At the LDA level, the americium monophosphide(001) surface (Fm$\bar{3}$m) (d$_{slab}$ = 14.0 Å) shows a net moment of 3.00 μB per atom.

At the r²SCAN level, the P1 Pd2 Sn1(010) surface (Pnma) (d$_{slab}$ = 9.2 Å) shows a surface energy of 1.02 J/m².

At the HSE06 level, As1 La1 Sb1 Y1 (R3m) shows a density of states within about 0.2 eV of the Fermi level of 0.082 states/eV per atom.

At the MACE-MPA-0 (machine-learned potential) level, Co4 Fe1 Hf2 Ni2 (C2) shows a transverse speed of sound in a polycrystal of 2.422 km/s and an elastic Debye temperature of 343.8 K.

At the LDA level, Ag substituting for Cu (site 1 of 2) in Cu3PSe4 (Pmn21) (1 in 12) (remark: doubtful) shows a calculated widest gap near the Fermi level of 0.248 eV. Experiment gives undoped Cu3PSe4 (Pmn21) a band gap of 1.35 eV (optical band gap).

At the PET-OMat-S+D3(BJ) (machine-learned potential) level, a neutral Sn-on-S antisite defect (SnS) (4-fold site) in Ca1 S4 Sn2 (Ama2) (vs. pure elements, 28 atoms/cell) shows a defect formation energy of 2.48 eV.

According to WC, the As1 Cs1 H2(010) surface (Cm) (d$_{slab}$ = 14.8 Å) has an electron affinity of 1.32 eV.

According to HSE03, a neutral Pb vacancy (VPb) in Pb3 Te1 Zr5 (P6$_3$/mcm) (36-site supercell) has a density of states within about 0.4 eV of the Fermi level of 0.516 states/eV per atom.

According to HSE06, a neutral In vacancy (VIn) (next to 6 As) in As2 In3 Sb1 (P$\bar{3}$m1) (24-site supercell) has a density of states within about 0.4 eV of the Fermi level of 0.408 states/eV per atom.

At the PBEsol level, the (11-20) surface of PdCo2NiGe2 (P3m1) (8.0 Å film) shows a density of states within about 0.2 eV of the Fermi level of 0.882 states/eV per atom, a spin polarisation near the Fermi level of -33.29 % and a largest spin moment on one atom of 1.172 μB.

At the PET-OMat-S+D3(BJ) (machine-learned potential) level, Se-site P (PSe) in beryllium selenide (P4/nmm) (1 out of 16) shows a substitution energy of 1.97 eV.

According to HSE06, Nb4MoSi3 (C2/c) has a density of states within about 0.4 eV of the Fermi level of 0.463 states/eV per atom.